Calculations on orthorhombic CuCsSe in Cmcm, no. 63 with MS-PBEl yield a computed E_gap of 1.94 eV.
Calculations on trigonal YLi2NaSb2 in P-3m1, no. 164 with DFT-PBEsol yield a mean atomic volume of 22.1 Å³ per atom.
With DFT-PBEsol, we obtain for monoclinic LiSbS in C2/m, no. 12 (at 3 gigapascals) (remark: without LO-TO splitting) a maximum zone-center phonon frequency (no LO-TO splitting) of 462 cm⁻¹.
With DFT-PBEsol, we obtain for monoclinic NbYSe4 in C2/c, no. 15 (under biaxial strain of +2% in the (010) plane) a min. optical phonon freq. at Γ (imag. as negative) of 45.90 cm⁻¹.
With r²SCAN+rVV10, we obtain for tetragonal NiPtGe in P4/nmm, no. 129 a heat of formation of -0.38 eV atom⁻¹.
With DFT (r2SCAN), we obtain for triclinic LiS (lithium disulfide) in P-1, no. 2 a cell parameter a of 4.147 Å, a unit-cell edge length b of 4.283 Å, a unit-cell edge length c of 5.044 Å, a density of 1.811 g cm⁻³, a mean nearest-neighbour distance of 2.294 Å and an average distance between each S atom and its closest neighbour of 2.137 Å.
With r²SCAN+D3(BJ)-ATM, we obtain for monoclinic AuAg2K3F6 in C2/m, no. 12 (remark: doubtful) a hole conductivity effective mass (directional harmonic mean) of 7.494 m0.
With DFT (LDA), we obtain for α-quartz silica in P3221, no. 154 a mean atomic volume of 12.2 Å³ per atom. In the lab, SiO2 (P3221) shows a volume of 12.56 Å³/atom (298 K, diffraction).